Calculations on Nb2CSi (R-3m, #166) (at p = 10 GPa) with PBE yield a cell length a of 3.132 angstrom, a c-axis length of 19.20 angstrom, a density ρ of 6.903 g/cm^3, an average nearest-neighbour interatomic distance of 2.298 angstrom, a d_min(Si–first shell) of 2.706 angstrom and a distance from Si to its farthest first-shell neighbor of 2.706 angstrom.

With PBE, we obtain for In3Ag7 (P3m1, #156) (ε_[0001] = +1.6%, uniaxial) a N(E) within ~0.2 eV of EF of 0.341 states/eV per atom.

Calculations on Pb4CCl4 (I4/mmm, #139) with PBE (remark: doubtful) yield a N(E) within ~0.2 eV of EF of 0.271 states/eV per atom.

With SevenNet-0+D3(BJ) (machine-learned potential), we obtain for TiSi3O8 (C2/m, #12) (+2.25% equibiaxial strain in (010), other strain components zero) an elastic strain energy of 14.97 meV per atom and a mean biaxial stress (tension positive) of 11.57 GPa.

Calculations on Pb2HfBa3O9 (Amm2, #38) with SevenNet-l3i5 (machine-learned potential) yield a volume of 15.9 Å^3/atom.

With PBE, we obtain for Ca2Al3As3 (P4mm) a N(E) within ~0.2 eV of EF of 0.245 states/eV per atom.

Calculations on CsCl-type PdLi (Pm-3m, #221) with r2SCAN (remark: doubtful: it includes the strain energy of another functional's geometry) yield a ΔEf of -0.39 eV atom⁻¹.

With PET-MAD-S 1.6 (machine-learned potential), we obtain for Sn2Si (Imma) a volume of 29.7 Å^3/atom.

With PBEsol0, we obtain for diamond cubic Si a calculated smallest direct gap of 3.955 eV. As measured, it has a smallest direct gap of 3.4 eV (298 K, at Γ).

With PBE, we obtain for WZnO4 (P2/c, #13) (ε_[010] = -1%, uniaxial) a cell length a of 4.752 angstrom, a unit cell dimension b of 5.760 angstrom, a c-axis length of 4.993 angstrom, a density ρ of 7.612 g/cm^3, an average nearest-neighbour interatomic distance of 1.893 angstrom and a d_min(Zn–first shell) of 2.064 angstrom. In the lab, WZnO4 (P2/c) shows a = 4.693, b = 5.721, c = 4.928 Å (diffraction, on the paper's own axes). In the lab, unstrained WZnO4 (P2/c) shows a density of 7.87 g/cm³.

With TPSS, we obtain for AgNaBr2 (P3m1, #156) an electron effective mass m* of 0.29 m_e.

Calculations on BiAuCs2Br6 (P4/mmm, #123) (at p = 1 GPa) with PBEsol yield a volume of 34.5 Å^3/atom.